Computed values

Formula	Space group	Theory	Compression modulus [GPa]	measured
orthorhombic bismuth sulfide	-	optB88-vdW	35	bulk modulus = 36.6 GPa (pressure-volume equation of state)
beta-lithium gallate	-	HSE	94	-
LaPdBi	F$\bar{4}$3m	MS2	79	-
LaFe$_{4}$Sb$_{12}$	Im$\bar{3}$	revPBE+D3	102	bulk modulus = 88.9 GPa (polycrystal, experimental value quoted from Recknagel et al.)
Ca$_{2}$CuO$_{3}$ (dicalcium cuprate)	Immm	vdW-DF2	105	-
β′-CuZn	-	revPBE	105	bulk modulus = 116 GPa
Lu2O3	Ia-3	r²SCAN+rVV10	167	bulk modulus = 138.96 GPa (Mn2O3 type, polycrystal, 293 K, isothermal, 96% dense, resonance)
CaPtO$_{3}$	Cmcm	vdW-DF2	135	-
AuIn$_{2}$	Fm$\bar{3}$m	GGA-PBE	54	-
K$_{2}$Mg(CO$_{3}$)$_{2}$ (potassium magnesium carbonate)	R$\bar{3}$m	r²SCANh	65	bulk modulus = 57 GPa (single crystal, synchrotron single-crystal XRD in a diamond-anvil cell)
CsSCN	Pnma	HSEsol	13	bulk modulus = 13.2 GPa (adiabatic)
pyrochlore yttrium dititanate	Fd$\bar{3}$m	vdW-DF3-opt2	196	bulk modulus = 170.7 GPa (single crystal, resonant ultrasound spectroscopy)
omega-tungsten diboride	-	rVV10	317	bulk modulus = 349 GPa (powder, ultrasonic)
zinc-blende CdS	F-43m	RPBE	47	CdS (wurtzite, P63mc): bulk modulus = 62 GPa (298 K)
gillespite I (BaFeSi$_{4}$O$_{10}$)	-	GGA-PBEsol	88	bulk modulus = 62 GPa (gillespite I (tetragonal), single crystal, isothermal, static compression)
BaV6O11	P63/mmc	r²SCAN+rVV10	208	-